Within PBE+D3(BJ), Al1 As4 Li1 Sn2 [I4̄] (at 3 GPa) is found to have a computed band gap of 0.72 eV.

Within PBE, a sheet of PbO (+1.5% uniaxial strain in its plane, at right angles to a shortest lattice vector) is found to have a computed band gap of 2.50 eV.

Mg1 Se2 Sr1 [P4/mmm] was studied in PBEsol, where its computed band gap equals 0.91 eV.

Within HSE06, Mo1 S2 Se2 W1 [P6̄m2] (+3% biaxial strain in the (0001) plane, other dimensions held) is found to have a computed band gap of 0.29 eV. Measurements on Mo1 S2 Se2 W1 (alloy, P63/mmc) find an optical gap of 1.74 eV (nanostructure, UV-Vis absorbance).

Within GLLB-SC, 14H-SiC [P3m1] (+0.75% biaxial strain in the (10-10) plane) is found to have a computed band gap of 2.97 eV. As measured, unstrained SiC (6H, P63mc) has a band gap of 3.05 eV.

Ba2SbI [P4/mmm] (+0.8% biaxial strain in the (001) plane) was studied in revPBE+D3(BJ), where its computed band gap equals 0.00 eV.

Bi1 Fe2 O6 Sc1 [R3] (+1.5% biaxial strain in the (0001) plane) was studied in PBEsol, where its computed band gap equals 0.00 eV.

C1 Se6 Sn2 [C222] (at 3 GPa) was studied in LDA (remark: doubtful: so small a gap may close between the k-points), where its computed band gap equals 0.06 eV.